First-principles data

At the PBE0 level, Cd2 Mg4 S5 Se1 (P3m1) (strained +4.5% in shear between [11-20] and [0001]) shows a calculated Eg of 2.97 eV.
At the HSE06 hybrid DFT level, Al1 Bi1 Se1 (Pnma) shows a calculated Eg^dir of 1.408 eV and a median optical transition energy of 4.122 eV.
According to rev-vdW-DF2, Cl6 Pt1 S2 (P-1) (under 4 GPa pressure) has a cell volume per atom of 21.2 Å³ per atom.
At the HSE06 hybrid DFT level, Cu1 O7 S2 (P-1) (in the CdS2O7 lattice) shows a calculated Eg of 3.25 eV.
At the MACE-MPA-0+D3(BJ) (machine-learned potential) level, C10H8BrN3O2 (P2_1/m) shows a formation enthalpy of -0.14 eV per atom.
At the r2SCAN+D3(BJ) level, C6 Cl2 N2 S4 (P2_1/c) (under 6 GPa pressure) shows an a of 3.431 Å, a lattice constant b of 7.419 Å, a c-axis length of 15.11 Å, a ρ of 2.619 g/cc, an average nearest-neighbour interatomic distance of 1.484 Å and a min. Cl–1NN distance of 1.697 Å. In the lab, C6 Cl2 N2 S4 (P21/c) shows a = 3.85, b = 7.958, c = 15.528 Å (293 K, X-ray diffraction, on the paper's own axes).
At the r2SCAN+D3(BJ) level, C26H12Cl4GaS14 (P2_1/m) shows an a of 6.987 Å, a lattice constant b of 34.35 Å, a c-axis length of 7.572 Å, a ρ of 1.877 g/cc, an average nearest-neighbour interatomic distance of 1.411 Å and a conventional-cell β of 106.5 deg. When it is measured, a = 7.063, b = 34.578, c = 7.607 Å (single crystal, 296.1 K, single-crystal X-ray diffraction, on the paper's own axes).
At the HSE06 hybrid DFT level, In2 N1 P1 (P4/nmm) (under 2 GPa pressure) shows a calculated Eg of 0.00 eV.
According to SCAN, Co2 Nb1 Pb1 (Fm-3m) (in the NbCo2Sn lattice) has a total magnetic moment per atom of 0.75 Bohr magnetons per atom.
According to DFT (PBEsol), Ca3ZrTi2O9 (P-3m1) (remark: without LO-TO splitting) has a highest optical phonon frequency at Γ of 901 1/cm.
At the optB86b-vdW level, Nb6 Pb1 S16 (Amm2) (under 4 GPa pressure) shows a density of states N(E) averaged over approximately EF ± 0.4 eV of 0.311 states/eV per atom.
According to DFT (PBEsol), Co2 Nb3 Si4 Ta1 (C2) has a density of states N(E) averaged over approximately EF ± 0.2 eV of 0.627 states/eV per atom, a Voigt–Reuss–Hill shear modulus of 138.0 GPa, a Young's modulus E in the Hill approximation of 344.1 GPa, a Poisson's ratio νH in the Hill approximation of 0.246, a polycrystalline longitudinal sound velocity of 7.036 km s⁻¹ and a polycrystalline transverse sound velocity of 4.082 km s⁻¹.
According to optPBE-vdW, Bi1 Ge2 Sc1 Se5 (R3m) has a cell volume per atom of 26.8 Å³ per atom.
According to PBEsol+D3, O5 Pb1 Sr4 (C2/m) has a calculated Eg^dir of 2.958 eV.
At the DFT (PBEsol) level, rhombohedral KNbO3 (R3m) ((10-10) biaxial strain, ε∥ = +2%, ε⊥ = 0) shows a wavenumber of the lowest-lying optical phonon at the Brillouin zone centre (negative if imaginary) of 161.9 1/cm, an orientationally averaged electronic relative permittivity εr,∞ of 5.194 and an orientationally averaged refractive index in the long-wavelength limit of 2.279. In experiments on unstrained KNbO3 (Amm2), the electronic permittivity is 4.69 and the refractive index is 2.33 (at 633 nm).
At the HSE06 hybrid DFT level, La2Ir3CuGa4 (P-4m2) (+2% biaxial strain in the (110) plane, other dimensions held) shows a density of states N(E) averaged over approximately EF ± 0.2 eV of 0.585 states/eV per atom, an energy difference ΔE with respect to the unstrained lattice of 12.05 meV atom⁻¹ and an average of the two in-plane principal stresses (tension taken as positive) of 4.854 GPa.